InAlSb2 (space group P3m1) by r²SCAN => mean atomic volume 32.3 Å3/atom
t-zirconium dioxide, +2% uniaxial strain along [100] by revPBE => strain-induced change in total energy 2.788 meV atom⁻¹, σ_uniaxial (tensile > 0) 3.697 GPa
NiAs-type manganese(II) selenide, +2% biaxial strain in the (0001) plane by GGA-PBE => mean atomic volume 19.6 Å3/atom; vs experiment: unstrained MnSe (P63mc): volume = 24.70 Å³/atom (diffraction)
InAlN2 (space group P3m1), -1.5% uniaxial strain along [0001] by GGA-PBE => strain-induced change in total energy 2.424 meV atom⁻¹, σ_uniaxial (tensile > 0) -3.625 GPa